compound  symmetry  system  experiment  method  remark  result
cubic TiCu3LiS4  #215  -  a = 5.506 Å (single crystal, 293 K, single-crystal X-ray diffraction)  rev-vdW-DF2  -  unit-cell edge length a 5.468 Å
Cs2AgBiBr6  Fm-3m  -  -  HSE06  the highest polar mode's  TO(Γ) frequency 129 cm⁻¹
tetragonal zirconium silicon sulfide  #129  -  -  r2SCANh  the same as without the splitting, since it is a metal in r²SCANh  highest zone-center phonon frequency with LO-TO splitting 344 cm⁻¹
orthorhombic indium(I) iodide  #63  r2SCAN+rVV10 optimized structure  -  G0W0 and the Wannier-Mott model, for the lowest exciton, which may be dark or indirect  estimated for the indirect exciton, with the direct one at 2.05 eV, and with the binding by the Wannier–Mott model  theoretical optical bandgap 1.90 eV
orthorhombic potassium sulfate  -  -  -  r2SCAN  the highest of several in any direction  zone-centre longitudinal optic mode frequency 1189 cm⁻¹
monoclinic molybdenum dioxide  -  -  -  r2SCAN+D4  -  Mo spin moment 0.00 μ_B
monoclinic Li2WO6Te  #14  geometry: r2SCAN  -  QSGW with the vertex  -  theoretical band gap 6.43 eV
C15 Al2Sc  -  -  -  r2SCAN  -  volume per atom 17.9 Å³ per atom
C15 Cr2Zr  #227  -  -  r2SCANh  -  Cr spin moment 3.27 μ_B
fluorite-type strontium chloride  -  -  bulk modulus = 34.3 GPa  PBE  -  compression modulus 34 GPa
cubic Laves phase Pt2Gd  -  -  a = 7.634 Å (diffraction)  PBE  -  unit-cell edge length a 7.729 Å
C40 vanadium disilicide  #181  -  a = 4.573 Å (hexagonal)  OFR2  -  unit-cell edge length a 4.526 Å; cell length c 6.325 Å
chalcopyrite zinc silicon phosphide  #122  -  -  SCAN  -  single-crystal elastic constant C33 153 GPa; single-crystal elastic constant C44 79.3 GPa; single-crystal elastic constant C66 76.6 GPa
zircon-type erbium orthovanadate  -  -  C11 = 256.6 GPa (Brillouin scattering), C12 = 53 GPa (Brillouin scattering), C13 = 79 GPa (Brillouin scattering)  B3LYP  -  polycrystalline shear modulus G 56.1 GPa; polycrystalline elastic modulus E 148 GPa; isotropic Poisson ratio ν 0.322; single-crystal elastic constant C11 250 GPa; single-crystal elastic constant C12 47.8 GPa; single-crystal elastic constant C13 88.5 GPa
zircon-type gadolinium vanadate  -  -  volume = 13.63 Å³/atom (diffraction)  PBE0  -  volume per atom 13.7 Å³ per atom
Na2Ti2As2O  I4/mmm  -  -  r2SCAN+rVV10  -  longitudinal sound velocity 5.54 km s⁻¹; shear-wave speed 3.19 km s⁻¹; T_Debye 394 K
spinel zinc gallate  -  -  -  HSE06+D3  -  volume per atom 10.1 Å³ per atom
gamma′-trinickel aluminide  -  -  saturation moment per atom = 0.0575 μB (L12)  HSE06+D3  -  magnetization M 0.31 Bohr magnetons per atom
anatase (titanium dioxide)  -  -  a = 3.782, c = 9.502 Å (anatase, single crystal, diffraction)  r2SCAN+D3  -  unit-cell edge length a 3.773 Å; cell length c 9.531 Å
orthorhombic ScGdS3  #62  geometry: r2SCAN  band gap = 2.1 eV (optical band gap)  CAM-B3LYP  -  theoretical band gap 5.57 eV
rhombohedral chromium tribromide  -  -  saturation moment per atom = 0.75 μB (extrapolated to 0 K)  HSE06+D3  D3 may have made this false  magnetization M 0.75 Bohr magnetons per atom
orthorhombic silver pyrovanadate  #61  -  -  r2SCAN+D3  -  unit-cell edge length a 10.857 Å; cell length b 13.623 Å; cell length c 18.556 Å
tetragonal TlInSe2  I4/mcm  on the r2SCAN+rVV10 structure  -  AFQMC, under hydrostatic pressure  in a supercell of 8 atoms, carried to the infinite crystal by the RPA  compression modulus 34 GPa
monoclinic manganese phosphorus trisulfide  #12  -  -  r2SCAN+D3  D3 may have made this false; in its own antiferromagnetic order  magnetization M 0.00 Bohr magnetons per atom